At the PBEsol, quasi-harmonic to first order level, L12 scandium trialuminide shows an average linear thermal expansion coefficient from 300 to 1000 K calculated with PBEsol of 14.2 ×10⁻⁶ K⁻¹, a direction-averaged linear CTE at room temperature from PBEsol of 13.0 ×10⁻⁶ K⁻¹ and a Grüneisen γ (PBEsol, 300 K) of 1.58. Experiment gives ScAl3 (Pm-3m) a linear thermal expansion coefficient of 16 10⁻⁶/K (polycrystal, 298 to 1173 K, push-rod dilatometry).
At the PBEsol, quasi-harmonic to first order level, rock salt thorium monoarsenide shows an average linear thermal expansion coefficient from 300 to 1000 K calculated with PBEsol of 7.1 ×10⁻⁶ K⁻¹, a direction-averaged linear CTE at room temperature from PBEsol of 6.8 ×10⁻⁶ K⁻¹, a Grüneisen γ (PBEsol, 300 K) of 1.42 and a thermal pressure coefficient αK_T at room temperature (PBEsol) of 2.19 MPa/K.